DFT results

r²SCAN run on Li4Ni2Pt3Ge (space group R-3m) finished: K_0 = 126 GPa
r²SCAN run on Gd2Ir3Pt (space group R-3m) finished: formation energy from the elements = -0.9 eV/atom
r²SCAN run on Sc2CdGa (space group Fm-3m) (remark: the magnetic order is undecided) finished: net magnetic moment μ = 0.1 μ_B/atom
r²SCAN run on Zr2FeSb2 (space group Pmn2_1) finished: ρ = 7.44 g/cm^3, cohesive energy of the solid = 4.84 eV/atom, total density of states (TDOS) at E_F = 0.235 per eV per atom
PBE run on HfIr3B (space group Pm-3m) finished: net magnetic moment μ = 0.0 μ_B/atom
HSE06 run on PtGeI6 (space group R-3) finished: calculated band gap = 0.7 eV
PBE run on ZrCoGa (space group Pnma) finished: atomic volume = 16 Å³ per atom
PBE run on NdSmMg2Ag4 (space group P4/mmm) finished: modulus of elasticity in shear = 4 GPa, Young's modulus E = 11 GPa
HSEsol run on K2PdS2 (space group Immm) finished: formation energy from the elements = -1.1 eV/atom
PBE run on PrCuPtO4 (space group C2/c) finished: formation energy from the elements = -1.6 eV/atom
HSE06 run on LaAgNb2O7 (space group I-4m2) finished: calculated band gap = 2.6 eV
r²SCAN run on LaNi2Al2 (space group I4/mmm) finished: formation energy from the elements = -0.5 eV/atom
r2SCAN with independent particles and HSE06's gap run on SrHgO2 (space group C2/c), gap: HSE06, wavelength: 589, thickness: 500 finished: high-frequency dielectric constant ε_∞ in the independent-particle approximation = 3.78
r²SCAN run on ScCr2AsO8 (space group Imm2) finished: formation energy from the elements = -2.2 eV/atom
r²SCAN run on ordered Na1.5Li0.5O (space group Ibam) finished: formation energy from the elements = -1.5 eV/atom
r2SCAN+rVV10 run on LiCo2InS4 (space group P-3m1) finished: net magnetic moment μ = 0.0 μ_B/atom
r2SCAN+rVV10 run on ordered Li2Sr0.5Ca0.5Si (space group R-3m) finished: formation energy from the elements = -0.3 eV/atom
PBE run on NbB6 (space group Pm-3m) finished: atomic volume = 10 Å³ per atom
r²SCAN run on Co7Ni (space group R-3m) finished: ρ = 9.16 g/cm^3, ΔE vs. competing phases = 15 meV atom⁻¹, cohesive energy of the solid = 4.71 eV/atom, total density of states (TDOS) at E_F = 0.73 per eV per atom
evGW0 from r2SCAN run on NaMgSb (space group P4/nmm) finished: minimum vertical QP gap in eigenvalue-only self-consistent GW with fixed W (evGW0) = 2.28 eV
r2SCANh run on AgZn2BS4 (space group P-42m) finished: formation energy from the elements = -0.6 eV/atom
r2SCAN+rVV10 run on PbO-type FeSe finished: formation energy from the elements = -0.4 eV/atom; vs experimental value: formation enthalpy = -75.3 kJ/mol, or -0.39 eV/atom (298 K)
HSE06 run on Tl2GaAlSe4 (space group P-4m2) finished: calculated band gap = 1.4 eV
the free ion's multiplets run on Li3EuMoN4 (space group P-43m) finished: free-ion μ_eff of the f ion at 300 K = 3.1 μB
DD-r2SCANH with spin-orbit coupling run on rock-salt CaSe (space group Fm-3m) finished: difference between the lowest direct and fundamental band gaps (E_dir − E_g) in DD-r2SCANH = 1.07 eV
HSE06 run on K2AuAs (space group P-3m1) finished: calculated direct gap E_g^dir = 0.84 eV
r2SCAN+rVV10 run on SrI2 (space group P42/m) finished: atomic volume = 67 Å³ per atom; vs experimental value: SrI2 (Pbca): volume = 41.45 Å³/atom (diffraction)
HSE06 run on CsAsF6 (space group R-3) finished: calculated direct gap E_g^dir = 8.32 eV, ρ = 3.60 g/cm^3, ΔE vs. competing phases = -282 meV atom⁻¹
r2SCAN+rVV10 run on Zr3N2S2Cl2 (space group P-3m1) finished: atomic volume = 19 Å³ per atom
r²SCAN run on Tl2Ba2CuO6 (space group I4/mmm) finished: net magnetic moment μ = 0.0 μ_B/atom
r2SCAN+U run on Fe3BO6 (space group Pnma) finished: ρ = 4.74 g/cm^3, ΔE vs. competing phases = 2 meV atom⁻¹
r²SCAN run on Na2Cr2O7 (space group C2/m) finished: formation energy from the elements = -2.0 eV/atom; vs experimental value: Na2Cr2O7 (P-1): formation enthalpy = -1979 kJ/mol (298 K)